| compound | space group | method | remark | enthalpy of formation [eV/atom] | experiment |
|---|---|---|---|---|---|
| WMo2ReS8 | Pmm2 | r²SCAN+rVV10 | doubtful: it includes the strain energy of another functional's geometry | -0.87 | - |
| AlFeCo2 | P4/mmm | PET-OMat-S (machine-learned potential) | - | -0.33 | AlFeCo2 (alloy, Pm-3m): formation enthalpy -90 kJ/mol (298 K, high-temperature direct synthesis calorimetry) |
| In3GaAl2N6 | Cm | revPBE | doubtful: it includes the strain energy of another functional's geometry | -0.22 | - |
| cadmium zinc oxide CdZnO$_{2}$ | P4/nmm | MACE-MPA-0 (machine-learned potential) | - | -0.98 | - |
| B$_{3}$N$_{2}$Sb | C2/m | PET-OMat-S (machine-learned potential) | doubtful: it includes the strain energy of another functional's geometry | -0.26 | - |
| chalcopyrite AgGaSe2 | I-42d | DFT (r2SCAN) | - | -0.54 | formation enthalpy -239.4 kJ/mol (298 K, EMF) |
| Pt$_{3}$In$_{3}$BC | Amm2 | DFT-PBE | - | 0.25 | - |
| strontium zirconium tin oxide Sr$_{2}$ZrSnO$_{6}$ | Amm2 | LAK | doubtful: it includes the strain energy of another functional's geometry | -3.10 | - |